GGA-PBEsol predicts that Heusler TiFe2Sn [Fm-3m] (-1% biaxial strain in the (001) plane) (remark: without LO-TO splitting) has a highest phonon wavenumber at q = 0 (without LO–TO splitting) of 281 1/cm.
GGA-PBEsol predicts that PbSnSeTe [R3m] (remark: without LO-TO splitting) has a highest phonon wavenumber at q = 0 (without LO–TO splitting) of 122 1/cm.
MEAM (force field) predicts that MgAl3 [Cmmm] (+3% biaxial strain in the (001) plane) (remark: without LO-TO splitting) has a highest phonon wavenumber at q = 0 (without LO–TO splitting) of 310 1/cm.
Stillinger-Weber (force field) gives alpha-GaN ([1-100] axis strained uniaxially by +1%) (remark: without LO-TO splitting) a highest phonon wavenumber at q = 0 (without LO–TO splitting) of 864 1/cm. Experimentally, unstrained GaN (P63mc) has a highest zone-centre phonon of 692 cm⁻¹ (300 K, inelastic x-ray scattering).
vdW-DF-C09 gives CuO [P63mc] (remark: without LO-TO splitting) a highest phonon wavenumber at q = 0 (without LO–TO splitting) of 517 1/cm. When CuO (monoclinic (tenorite), C2/c) is measured, the highest zone-centre phonon is 625 cm⁻¹ (powder, 300 K, Raman spectroscopy).
GGA-PBE gives intermetallic TaMo [Cmmm] (+1.5% biaxial strain parallel to (100)) (remark: without LO-TO splitting) a highest phonon wavenumber at q = 0 (without LO–TO splitting) of 206 1/cm.
GGA-PBE predicts that rock-salt TaC [Fm-3m] (remark: without LO-TO splitting) has a highest phonon wavenumber at q = 0 (without LO–TO splitting) of 538 1/cm.
MACE-MPA-0 (machine-learned potential) gives intermetallic CoPd2Pt [Cm] (remark: without LO-TO splitting) a highest phonon wavenumber at q = 0 (without LO–TO splitting) of 209 1/cm.